First-principles data

Task: estimate the rev-vdW-DF2 result for As$_{4}$SSe [Pc].
Answer: volume per atom 22 Å³/atom

Task: estimate the PBE+D3(BJ) result for MoSe$_{3}$Y [P3m1] (-1.5% uniaxial strain parallel to [11$\bar{2}$0]).
Answer: strain averaged over the two transverse directions 0.491 %

Task: estimate the optB86b-vdW result for N$_{3}$Ti$_{2}$Zr [P$\bar{3}$m1] (P3m1 ordering, 33% unlike pairs) (remark: doubtful: it includes the strain energy of another functional's geometry).
Answer: total energy minus that of the P$\bar{3}$m1 configuration in which 33% of pairs are unlike 0.013 meV/atom

Task: estimate the SevenNet-0 (machine-learned potential) result for C$_{5}$Ge$_{2}$Si$_{5}$ [Cm] (at 12 GPa) (remark: doubtful: it relaxed to a cell whose proportions differ from the given one's by over 8%).
Answer: volume per atom 13 Å³/atom

Q: What does MACE-MPA-0 (machine-learned potential) give for CdMg$_{3}$O$_{8}$Sn$_{2}$ [Imm2] (remark: without LO-TO splitting)?
A: The maximum zone-center phonon frequency (no LO-TO splitting) is 643 1/cm.

Task: estimate the LAK result for Ni$_{3}$PtSi$_{4}$ [Pm].
Answer: mean density of states in a window of roughly ±0.2 eV centred on E$_{F}$ 0.248 states/eV per atom

Q: What does DFT-LDA give for MnNiSSe [Pmc21] (+0.5% uniaxial strain along [100])?
A: The total magnetic moment per atom is 0.8 μ_B/atom.

Task: estimate the DFT (PBEsol) result for lonsdaleite (carbon) [P6$_{3}$/mmc] (biaxial ε$_{∥}$ = +1%, (0001) plane).
Answer: m$_{h}$* (harmonic average over directions) 0.456 m_0, strain energy per atom 4.378 meV/atom and ⟨σ$_{∥}$⟩ (tension positive) 12.64 GPa
Measurements on C (diamond, Fd-3m) find a hole mass of 1.1 m_e (single crystal, effective mass from Hall data, natural p-type, Hall measurements).

Q: What does SevenNet-0 (machine-learned potential) give for α-silicon nitride?
A: The E$_{f}$ is -1.1 eV per atom.
Experimentally, Si3N4 (P31c) has a formation enthalpy of -828.9 kJ/mol (α).

Task: estimate the MACE-MPA-0 (machine-learned potential) result for AlGa$_{2}$O$_{6}$Sc [R3] (biaxial ε$_{∥}$ = -0.75%, (0001) plane).
Answer: strain energy per atom 1.531 meV/atom and ⟨σ$_{∥}$⟩ (tension positive) -3.267 GPa

Q: What does DFT (PBEsol) give for GaInN$_{2}$ [P$\bar{4}$m2] (biaxial ε$_{∥}$ = -0.5%, (001) plane)?
A: The strain component in the direction normal to (001) is 0.589 %.

Q: What does MACE-MPA-0 (machine-learned potential) give for rutile niobium dioxide?
A: The E$_{f}$ is -2.6 eV per atom.
Measurements on it find a formation enthalpy of -797 kJ/mol, or -2.75 eV/atom (rutile type).

Task: estimate the AM05 result for manganese telluride [P6$_{3}$/mmc] (remark: doubtful).
Answer: mean density of states in a window of roughly ±0.2 eV centred on E$_{F}$ 0.378 states/eV per atom

Task: estimate the hybrid DFT (HSE06) result for rutile titanium dioxide (biaxial ε$_{∥}$ = -3%, (110) plane).
Answer: theoretical E$_{g}$ 3.4 eV
When unstrained TiO2 (rutile, P42/mnm) is measured, the band gap is 3.0 eV (bulk).

Task: estimate the DFT (PBEsol) result for Cu$_{3}$Pt [Imm2].
Answer: mean density of states in a window of roughly ±0.2 eV centred on E$_{F}$ 0.404 states/eV per atom, Fermi-surface average of v$_{F}$ 6.214 10⁵ m/s, directionally averaged bare plasma frequency 6.272 eV and orientationally averaged ρλ figure of merit 8.911 10⁻¹⁶ Ω m²

Task: estimate the PBE+D3(BJ) result for AuBiAsBr [R3m] (+0.8% uniaxial strain along [1-100]).
Answer: mean density of states in a window of roughly ±0.2 eV centred on E$_{F}$ 0.133 states/eV per atom, strain energy per atom 0.241 meV/atom and σ (uniaxial, tension positive) 0.316 GPa

Task: estimate the DFT (PBEsol) result for Ag$_{3}$GeSnZn$_{3}$ [Pm] (using the Pd$_{3}$Zn$_{3}$SnGe cell parameters).
Answer: mean nearest-neighbor separation 2.676 Å and mean distance between the silver site and the 12 closest atoms 2.786 Å

Q: What does MEAM (force field) give for aluminum nitride [F$\bar{4}$3m] (biaxial ε$_{∥}$ = +2%, (111) plane) (remark: without LO-TO splitting)?
A: The maximum zone-center phonon frequency (no LO-TO splitting) is 774 1/cm.
Measurements on AlN (F-43m) find a highest zone-centre phonon of 646 cm⁻¹ (film, infrared spectroscopic ellipsometry).

Task: estimate the DFT (PBE) result for Pb$_{3}$S$_{2}$Se$_{3}$Sn$_{2}$ [R3m] ((001) in-plane biaxial strain of +3%, no out-of-plane cell relaxation).
Answer: strain energy per atom 9.377 meV/atom and ⟨σ$_{∥}$⟩ (tension positive) 1.796 GPa

Task: estimate the DFT (PBE) result for Y3Cr6Si2 [I-42m].
Answer: E$_{f}$ 0.0 eV per atom

Task: estimate the DFT (PBEsol) result for CuTi [P$\bar{6}$m2].
Answer: min. optical phonon freq. at Γ (imag. as negative) 122.5 1/cm

Task: estimate the MACE-MPA-0 (machine-learned potential) result for AlLaLu$_{2}$O$_{6}$ [P3m1].
Answer: E$_{f}$ -3.3 eV per atom

Q: What does DFT-LDA give for Ge$_{2}$In$_{2}$STe$_{4}$ [Cm]?
A: The E$_{f}$ is -0.2 eV per atom.

Task: estimate the DFT (r2SCAN) result for CSi$_{6}$ [R3m].
Answer: mean density of states in a window of roughly ±0.4 eV centred on E$_{F}$ 0.078 states/eV per atom

Task: estimate the rVV10 result for S$_{2}$Se$_{6}$WZr$_{3}$ [P3m1] (remark: doubtful).
Answer: mean density of states in a window of roughly ±0.4 eV centred on E$_{F}$ 0.243 states/eV per atom

Q: What does DFT (PBE) give for Al$_{2}$BaO$_{6}$Sn [P4/mmm]?
A: The volume per atom is 11 Å³/atom.

Task: estimate the PET-OMat-S+D3(BJ) (machine-learned potential) result for As2Se3 [C2/m] (-2% biaxial strain in the (100) plane).
Answer: volume per atom 23 Å³/atom
Experiment gives unstrained As2Se3 (C2/m) a volume of 23.13 Å³/atom (diffraction).

Q: What does PBEsol+D3(BJ) give for AgAlSSe [Cc] (+1.5% biaxial strain in the (010) plane)?
A: The electron band mass is 0.17 m_0.

Q: What does AM05 give for WC-type niobium nitride?
A: The min. optical phonon freq. at Γ (imag. as negative) is 528.8 1/cm.

Q: What does PET-OMat-S (machine-learned potential) give for CoGe$_{2}$Pd [P2$_{1}$]?
A: The E$_{f}$ is -0.2 eV per atom.

Q: What does PET-MAD-S 1.6 (machine-learned potential) give for a sheet of Hf4S3Te3Se2 (-1% biaxial strain in its plane)?
A: The strain energy per atom is 1.926 meV/atom and the average in-plane stress (tensile positive) is -0.757 N/m.

Q: What does PBE+U give for MgMn$_{3}$Na$_{2}$O$_{8}$ [R$\bar{3}$m]?
A: The E$_{f}$ is -2.1 eV per atom.